Within SCAN0, MgBeGe2P4 [I-4] is found to have a calculated E_gap of 2.7 eV.

Within DFT-HSE06, Y5GaN6 [P2/m, monoclinic] (constrained to the Sc5GaN6 lattice) is found to have a calculated E_gap of 0.8 eV.

Ta3VSn4 [Amm2, orthorhombic] was studied in DFT-PBEsol, where its calculated E_gap equals 0.0 eV.

NiPbO3 [R3c, rhombohedral] was studied in DFT-HSE06 (remark: doubtful: the cells may be in different spin or electronic states, so their differences needn't come from the stated change), where its calculated E_gap equals 0.0 eV.

Within DFT-HSE06, TiNbRu6 [P4/mmm, tetragonal] is found to have a calculated E_gap of 0.0 eV.

Zr4LiZn3 [P4/mmm, tetragonal] was studied in HSEsol, where its calculated E_gap equals 0.0 eV.

Y2PdAg [P4/mmm, tetragonal] (+1% (110) biaxial strain) was studied in DFT (LDA), where its calculated E_gap equals 0.0 eV.

Li2H6SO3 [Amm2, orthorhombic] was studied in HSE06+D3, where its calculated E_gap equals 4.3 eV.

ordered In0.5Al0.25Ga0.25P0.75As0.25 [Cm, monoclinic] (+1% biaxial strain in (010), no Poisson relaxation) was studied in rVV10, where its calculated E_gap equals 0.7 eV.

Within LDA (VWN), Sn3MgO4 [Amm2, orthorhombic] is found to have a calculated E_gap of 0.8 eV.

Within TPSSh, CaPtAs2O8 [C2/m, monoclinic] is found to have a calculated E_gap of 2.6 eV.

Within MS2, ordered Ge0.375Si0.625 [P-43m, cubic] is found to have a calculated E_gap of 0.9 eV.

YScS3 [C2/m, monoclinic] was studied in HSE06+D3(BJ), where its calculated E_gap equals 2.3 eV.

Within DFT-r2SCAN, LaSeO3H [P21/m, monoclinic] (constrained to the LaSeO3F lattice) is found to have a calculated E_gap of 3.2 eV.

In the lab, BN (P-6m2) at ambient pressure shows an optical gap of 6.04 eV (deep-UV cryogenic micro-photoluminescence of the exciton). Within DFT (LDA), BN [P-6m2, hexagonal] (at a pressure of 4.5 GPa) is found to have a calculated E_gap of 4.1 eV.

Within r2SCAN+rVV10, RbCoF6 [R-3m, rhombohedral] (constrained to the RbIrF6 lattice) is found to have a calculated E_gap of 0.5 eV.

Within r2SCAN+D3(BJ), O [C2/m, monoclinic] is found to have a calculated E_gap of 1.3 eV.

Within DFT-PBEsol, ordered Cd0.5Hg0.5S [P3m1, trigonal] (+2.4% (0001) biaxial strain) (remark: doubtful: the gap is so narrow that the bands may be crossed or inverted) is found to have a calculated E_gap of 0.1 eV.

Pd3ZnO6 [Cmmm] was studied in r2SCAN+rVV10, where its calculated E_gap equals 0.3 eV.

In the lab, CaMoO4 (tetragonal scheelite, I41/a) shows a band gap of 3.79 eV (powder, UV-vis diffuse reflectance). Within DFT (LDA), CaMoO4 [Cmcm, orthorhombic] is found to have a calculated E_gap of 3.8 eV.

GeSi3C3Sn [Cm, monoclinic] (+0.5% (010) biaxial strain) was studied in HSE12s, where its calculated E_gap equals 0.6 eV.

Within M11, Fr3At2IBr3Cl3 [Cm] is found to have a calculated E_gap of 7.6 eV.

Within DFT-HSE06, Ag2MgI4 [P-42m, tetragonal] is found to have a calculated E_gap of 3.4 eV.

Within DFT-r2SCAN, ZrHfRu2 [Fm-3m] is found to have a calculated E_gap of 0.0 eV.